| Compound | Space group | Case | Functional | Remark | Result | measured |
|---|---|---|---|---|---|---|
| Ba2IrO4 | C2 | - | DFT-r2SCAN | - | crystallographic density Dx 7.81 g cm⁻³; cohesive energy of the solid 5.33 eV per atom | - |
| Ge₁₅LiNi₁₆ | Pm | dilute Li impurity | DFT-r2SCAN | - | dopant heat of solution ΔH_sol 0.08 eV; dissolution energy per dopant atom at saturation 0.67 eV; dopant relaxation volume -2.3 Å³; binding energy of the impurity-vacancy pair 0.44 eV | - |
| Mg8Hg7TcSe8S8 | R3m | - | r²SCAN+rVV10 | - | bulk modulus B0 54 GPa | - |
| Cu₂HgI₂Te | P3₁ | - | r²SCAN+rVV10 | - | E_form -0.16 eV per atom | - |
| cubic O₃Y₂ | Ia-3 | - | r²SCAN0 | - | volume per atom 14.8 A^3/atom | volume = 14.90 Å³/atom (295 K, diffraction) |
| B₄Ni₃ | Immm | (150) surface, spin-unpolarized | DFT-PBEsol | - | surface formation energy 1.49 J m-2 | - |
| HfN₄W₂ | Pnnm | - | DFT-r2SCAN | - | net spin moment 0.00 μ_B/atom | - |
| K₂Mo₃Te₄ | Pm-3m | (110) surface | DFT-r2SCAN | - | surface formation energy 0.18 J m-2 | - |
| F₁₅MoTaTe | P-3 | - | r²SCAN+rVV10 | - | E_form -2.83 eV per atom | - |
| BBiHf₇O₃₂Si₇ | Pmm2 | (110) surface | r²SCAN+rVV10 | may be polar | surface formation energy 1.63 J m-2 | - |
| Be₄CaO₇Sn | P6₃mc | - | r²SCAN+rVV10 | - | bulk modulus B0 200 GPa | - |
| CoHfPt₆ | Fm-3m | - | DFT-r2SCAN | - | modulus of rigidity 92 GPa; modulus of elasticity 245 GPa | - |